Simulation summary

Within r2SCAN, CsPb (I41/acd) is found to have a Pugh ratio (K/G) of 1.78, a longitudinal wave speed c_L of 1.80 km/s, a shear sound velocity of 1.02 km/s, a Debye-averaged speed of sound of 1.13 km/s, a Debye temp. of 92 K and a minimum lattice thermal conductivity of 0.16 W/m·K.
Ba3Pd3Ga (C2/m) was studied in r2SCAN (remark: metallic, and in good metals electrons carry most of the heat), where its Pugh ratio (K/G) equals 2.38, its longitudinal wave speed c_L equals 2.71 km/s, its shear sound velocity equals 1.41 km/s, its Debye-averaged speed of sound equals 1.58 km/s, its Debye temp. equals 152 K and its minimum lattice thermal conductivity equals 0.32 W/m·K.
SnGe3Te4 (R3m) was studied in r²SCAN+rVV10, where its Pugh ratio (K/G) equals 1.43, its longitudinal wave speed c_L equals 3.30 km/s, its shear sound velocity equals 1.99 km/s, its Debye-averaged speed of sound equals 2.20 km/s, its Debye temp. equals 214 K and its minimum lattice thermal conductivity equals 0.43 W/m·K. In the lab, Ge0.75Sn0.25Te (alloy, R3m) shows a longitudinal speed of sound of 3 km/s (resonant ultrasound spectroscopy) and a transverse speed of sound of 1.6 km/s (resonant ultrasound spectroscopy).
Ti2NbPd (P4/mmm) was studied in r2SCAN (remark: metallic, and in good metals electrons carry most of the heat), where its Pugh ratio (K/G) equals 2.88, its longitudinal wave speed c_L equals 5.47 km/s, its shear sound velocity equals 2.67 km/s, its Debye-averaged speed of sound equals 3.00 km/s, its Debye temp. equals 351 K and its minimum lattice thermal conductivity equals 0.93 W/m·K.
La3Cu2Si4 (C2/m) was studied in r2SCAN (remark: metallic, and in good metals electrons carry most of the heat), where its Pugh ratio (K/G) equals 1.48, its longitudinal wave speed c_L equals 5.54 km/s, its shear sound velocity equals 3.31 km/s, its Debye-averaged speed of sound equals 3.66 km/s, its Debye temp. equals 392 K and its minimum lattice thermal conductivity equals 0.87 W/m·K.
WMn4Ru (F-43m) was studied in r2SCAN (remark: metallic, and in good metals electrons carry most of the heat), where its Pugh ratio (K/G) equals 1.57, its longitudinal wave speed c_L equals 5.51 km/s, its shear sound velocity equals 3.24 km/s, its Debye-averaged speed of sound equals 3.59 km/s, its Debye temp. equals 459 K and its minimum lattice thermal conductivity equals 1.2 W/m·K.
Within r2SCAN, Cr2Rh9Cu (P4/mmm) (remark: metallic, and in good metals electrons carry most of the heat) is found to have a Pugh ratio (K/G) of 1.81, a longitudinal wave speed c_L of 6.08 km/s, a shear sound velocity of 3.43 km/s, a Debye-averaged speed of sound of 3.82 km/s, a Debye temp. of 478 K and a minimum lattice thermal conductivity of 1.3 W/m·K.
Within r²SCAN+U, CrSi4O10 (P-1) is found to have a Pugh ratio (K/G) of 1.44, a longitudinal wave speed c_L of 5.78 km/s, a shear sound velocity of 3.47 km/s, a Debye-averaged speed of sound of 3.84 km/s, a Debye temp. of 460 K and a minimum lattice thermal conductivity of 1.1 W/m·K.